{"formula": "CsInCl3", "sg": "I4/m", "case": "on the r2SCAN+rVV10 structure", "measured": "optical gap 2.9 eV (charge-ordered distorted double perovskite, 300 K, optical absorbance in diamond anvil cell)", "xc": "HSE06 hybrid DFT", "computed minimum direct energy gap [eV]": 2.69}
{"formula": "δ-NaAsSe2", "measured": "NaAsSe2 (Pc): optical gap 1.87 eV (roughly, from a Tauc plot that assumes a direct gap, at room temperature, by diffuse reflectance, on a powder)", "xc": "r2SCAN meta-GGA", "computed minimum direct energy gap [eV]": 1.35}
{"formula": "SrBi2O6", "sg": "P-31m", "xc": "r2SCAN+D3", "computed minimum direct energy gap [eV]": 2.04}
{"formula": "AgCd2GaS4", "sg": "Pmn21", "measured": "optical gap 2.15 eV (orthorhombic, 300 K)", "xc": "rev-vdW-DF2", "computed minimum direct energy gap [eV]": 0.95}
{"formula": "orthorhombic iodine", "case": "geometry optimized at the r²SCAN+rVV10 level", "measured": "band gap 1.3 eV", "xc": "evGW0", "computed minimum direct energy gap [eV]": 2.38}
{"formula": "chalcopyrite zinc tin phosphide", "measured": "band gap 1.66 eV (chalcopyrite, at Γ)", "xc": "HSE06 hybrid DFT", "computed minimum direct energy gap [eV]": 1.69}
{"formula": "Rb2CuVS4", "sg": "Fddd", "case": "geometry optimized at the r²SCAN+rVV10 level", "xc": "G0W0 from HSE06", "computed minimum direct energy gap [eV]": 2.97}
{"formula": "Cs2CdGe3S8", "sg": "P2_12_12_1", "case": "geometry optimized at the r²SCAN+rVV10 level", "measured": "band gap 3.38 eV (orthorhombic)", "xc": "mTASK", "computed minimum direct energy gap [eV]": 3.63}
{"formula": "La2ZrS5", "sg": "Pnma", "xc": "PBE+D3", "computed minimum direct energy gap [eV]": 1.08}
{"formula": "Ag7PbP3S12", "sg": "P2_1/c", "case": "r2SCAN-optimized structure", "xc": "PBEsol-1/2", "computed minimum direct energy gap [eV]": 2.69}
{"formula": "zinc-blende boron phosphide", "case": "r2SCAN-optimized structure", "measured": "BP (F-43m): smallest direct gap 4.25 eV (film, photo- and electroreflectance)", "xc": "QSGW", "computed minimum direct energy gap [eV]": 4.81}
{"formula": "vacancy-ordered double perovskite cesium hexabromotellurate", "case": "geometry optimized at the r²SCAN+rVV10 level", "xc": "HSE06 with spin-orbit coupling", "computed minimum direct energy gap [eV]": 2.69}